DFT results

Calculations on ScAl3N4 in R3m (on the lattice of GaAl3N4) with DFT (r2SCAN) yield an elastic modulus C11 of 387.0 GPa, an elastic modulus C12 of 179.1 GPa, an elastic modulus C13 of 140.0 GPa, an elastic modulus C33 of 487.6 GPa and an elastic modulus C44 of -9.35 GPa. Calculations on Sc6AsN5 in P31m with SevenNet-l3i5 (machine-learned potential) yield a G_H of 28.45 GPa, a VRH-averaged elastic modulus E of 78.57 GPa, an elastic modulus C11 of 152.7 GPa, an elastic modulus C12 of 106.5 GPa, an elastic modulus C13 of 94.79 GPa and an elastic modulus C33 of 114.6 GPa. With BEEF-vdW, we obtain for AuHg4 in I4/m an atomic volume of 28.9 Å³/atom. Calculations on K2SnBr6 in I4/m with HSEsol yield a calculated E_g of 2.79 eV. Calculations on C6H8FNSe2 in P41 with rVV10 yield a conduction-band effective mass of 2.95 m₀. Calculations on ZrTiSi in I4/mmm with PET-OMat-S (machine-learned potential) yield a G_H of 65.34 GPa, a VRH-averaged elastic modulus E of 167.0 GPa, an elastic modulus C11 of 174.0 GPa, an elastic modulus C12 of 116.8 GPa, an elastic modulus C13 of 74.35 GPa and an elastic modulus C33 of 249.2 GPa. Calculations on AgAlSiSe4 in I-4 with hybrid DFT (HSE06) yield a conduction-band effective mass of 0.23 m₀. Calculations on MnPtSeS3 in Cm with rev-vdW-DF2 yield a density ρ of 6.383 g/cc, an average nearest-neighbor distance of 2.366 Å, a unit-cell edge length a of 11.98 Å, a lattice constant b of 3.512 Å, a c lattice constant of 6.078 Å and a β angle of the conventional unit cell of 120.1 °. With DFT-PBEsol, we obtain for CdHgSSe in P3m1 (remark: without LO-TO splitting) a highest optical phonon frequency at Γ of 250 cm-1. Calculations on Hg2Cd2S3Se in Pmm2 with SCAN yield a strong-absorption onset (α = 10 μm⁻¹) of 2.130 eV, a reflectivity R(λ = 589 nm) of 24.77 %, a refractive index at a wavelength of 589 nm of 2.899, an extinction coefficient at 589 nm of 0.458, a refractive index at a wavelength of 193 nm of 2.000 and an extinction coefficient at 193 nm of 1.600. With r2SCAN+D3(BJ), we obtain for C3H5N9 in P-1 (under biaxial strain of -1% in the (001) plane) a strain energy of 0.280 meV/atom and an average in-plane stress (tensile positive) of -0.450 GPa. Calculations on Ni2Ag2In5Bi in P3m1 with DFT-PBEsol yield a density of states N(E) averaged over approximately E_F ± 0.2 eV of 0.470 states/eV per atom. Calculations on Pb4GeS2Se3 in R3m with DFT (r2SCAN) yield a conduction-band effective mass of 0.18 m₀. With rev-vdW-DF2, we obtain for Hf3STe5 in P3m1 an atomic volume of 28.5 Å³/atom. Calculations on FeCoPd6 in P4/mmm (at p = 7.5 GPa) with MACE-MPA-0 (machine-learned potential) yield an atomic volume of 14.1 Å³/atom. With SevenNet-0 (machine-learned potential), we obtain for Co2Ni3Pt5Cu6 in P1 (P1 order with 47% unlike pairs) an energy relative to the P1 ordering with 59% unlike pairs of 54.92 meV/atom. With r2SCAN+D3(BJ), we obtain for Cd3Hg5O8 in P1 an atomic volume of 14.6 Å³/atom. Calculations on Ca2Al3GaTe8 in C2 with PET-OMAD-S (machine-learned potential) (remark: doubtful: it relaxed to a cell whose proportions differ from the given one's by over 8%) yield a minimum optical phonon frequency ω_min at the Γ point (imaginary modes negative) of 28.85 cm-1. Calculations on antiperovskite Sr3SnO in Pm-3m (-3% biaxial strain parallel to (001), zero out-of-plane strain) with AM05 yield a reflectivity R(λ = 589 nm) of 39.11 %, a refractive index at a wavelength of 589 nm of 3.340, an extinction coefficient at 589 nm of 1.762, a refractive index at a wavelength of 193 nm of 0.956 and an extinction coefficient at 193 nm of 1.412. Calculations on C28H16N2 in C2/c (at p = 6 GPa) with rVV10 yield a minimum optical phonon frequency ω_min at the Γ point (imaginary modes negative) of -29.96 cm-1. With DFT-PBEsol, we obtain for Ti3VAl2N2 in P-3m1 (P-3m1 configuration, 17% heteroatomic pairs) a calculated E_g of 0.00 eV. With DFT (r2SCAN), we obtain for Ga4AlN2As3 in R3m (at p = 10 GPa) a unit-cell edge length a of 3.555 Å, a c lattice constant of 44.53 Å, a density ρ of 5.711 g/cc and an average nearest-neighbor distance of 2.125 Å. With hybrid DFT (HSE06), we obtain for Cs3H2F in Immm an atomic volume of 30.7 Å³/atom. Calculations on PdTl2Br4Cl2 in I4/mmm with DFT-PBEsol yield an atomic volume of 27.3 Å³/atom. Calculations on TaFeGa5 in P4/mmm (under biaxial strain of -0.75% in the (001) plane) with DFT-PBEsol yield a calculated E_g of 0.00 eV. Calculations on CrGa in P4/nmm with SCAN+rVV10 yield an enthalpy of formation of 0.11 eV/atom. Calculations on Zr2AgGa3 in R-3m with MN12-SX yield a density of states N(E) averaged over approximately E_F ± 0.2 eV of 0.330 states/eV per atom. Calculations on RuCo2Ni in Cm (at 4 GPa) with DFT (r2SCAN) yield a net magnetization of 1.23 μB per atom. Calculations on SiP in R3m with MGGAC yield a calculated E_g of 0.90 eV. When SiP (Cmc21) is measured, the band gap is 1.71 eV. Calculations on P4Se2S3 in C2/c with r2SCAN+D3(BJ) yield a strong-absorption onset (α = 10 μm⁻¹) of 1.637 eV, a reflectivity R(λ = 589 nm) of 31.66 %, a refractive index at a wavelength of 589 nm of 3.367, a refractive index at a wavelength of 193 nm of 2.105 and an extinction coefficient at 193 nm of 1.520. With DFT-PBEsol, we obtain for Ca2ScAg4Ge3 in P-4m2 (remark: without LO-TO splitting) a highest optical phonon frequency at Γ of 225 cm-1. With DFT (r2SCAN), we obtain for Ag2CuInS4 in I-42m (under biaxial strain of +0.8% in the (001) plane) a strain energy of 0.442 meV/atom and an average in-plane stress (tensile positive) of 0.360 GPa.